{"compound": "ordered SnTe₀.₂₅S₁.₇₅", "space_group": "No. 156", "method": "rVV10", "electron effective mass m* [m_0]": 0.41}
{"compound": "Cu6SnMoS8", "space_group": "F-43m", "system": "at 2 GPa", "method": "HSE06", "electron effective mass m* [m_0]": 2.02}
{"compound": "ScGeBiTe₄", "system": "isolated sheet", "method": "r2SCAN", "electron effective mass m* [m_0]": 0.51}
{"compound": "Ag₂ZnSiS₂Se₂", "space_group": "No. 5", "method": "r2SCAN", "electron effective mass m* [m_0]": 0.18}
{"compound": "α-CF4", "space_group": "C2/c", "system": "at 3 GPa", "method": "HSE06+D3", "electron effective mass m* [m_0]": 0.64}
{"compound": "SiI₃At", "space_group": "No. 31", "system": "at 6 gigapascals", "method": "mTASK", "electron effective mass m* [m_0]": 0.47}
{"compound": "HgCd₂SSe₂", "space_group": "No. 8", "method": "HSE06", "electron effective mass m* [m_0]": 0.09}
{"compound": "In₂O₂ClBr", "space_group": "No. 25", "system": "same cell size and shape as Tl₂O₂ClBr", "method": "vdW-DF-C09", "electron effective mass m* [m_0]": 0.32}
{"compound": "zinc(II) oxide", "space_group": "No. 156", "system": "uniaxial strain ε = -2.4% along [112̄0]", "measured": "unstrained ZnO (P63mc): electron mass 0.3 m_e", "method": "PBEsol", "electron effective mass m* [m_0]": 0.12}
{"compound": "SrAg2GeS3Se", "space_group": "P21", "method": "TPSS", "electron effective mass m* [m_0]": 0.23}
{"compound": "C₁₆H₁₀ZnN₄O₂", "space_group": "No. 2", "method": "N12", "remark": "doubtful", "electron effective mass m* [m_0]": 5.82}
{"compound": "Cd₅HgSTe₅", "space_group": "No. 25", "method": "MVS", "electron effective mass m* [m_0]": 0.15}
{"compound": "CS₁₄", "space_group": "No. 166", "system": "at 1.5 gigapascals", "method": "LDA", "electron effective mass m* [m_0]": 0.56}
{"compound": "BeCd5S6", "space_group": "P3m1", "method": "HSE06", "electron effective mass m* [m_0]": 0.20}
{"compound": "BaCdSeTe", "space_group": "No. 160", "method": "r2SCAN", "electron effective mass m* [m_0]": 0.16}
{"compound": "MgCu₂SiSSe₃", "space_group": "No. 8", "system": "under biaxial strain of -0.8% in the (001) plane", "method": "r2SCAN", "electron effective mass m* [m_0]": 0.19}
{"compound": "MgAg₂HfSe₄", "space_group": "No. 82", "method": "r2SCAN", "electron effective mass m* [m_0]": 0.67}
{"compound": "In4Al2P5As", "space_group": "P3m1", "method": "r2SCAN", "electron effective mass m* [m_0]": 0.11}
{"compound": "HfCSi2O8", "space_group": "P3", "method": "r2SCAN", "electron effective mass m* [m_0]": 0.66}
{"compound": "Sr2Ta2O7", "space_group": "Cmc21", "system": "+1.5% uniaxial strain along [010]", "method": "LDA", "electron effective mass m* [m_0]": 0.65}
{"compound": "ordered Hf₀.₇₅Zr₀.₂₅O₂", "space_group": "No. 121", "system": "under biaxial strain of -1% in the (001) plane", "method": "LDA", "electron effective mass m* [m_0]": 0.83}
{"compound": "C₃Se₈", "space_group": "No. 2", "system": "at 1 gigapascals", "method": "rVV10", "electron effective mass m* [m_0]": 1.12}
{"compound": "C₅H₇Cl₂N₅", "space_group": "No. 62", "method": "r²SCAN+D3(BJ)+SOC", "electron effective mass m* [m_0]": 2.26}
{"compound": "C₂₇H₂₀OS₂", "space_group": "No. 2", "method": "HSE06+D3", "electron effective mass m* [m_0]": 4.87}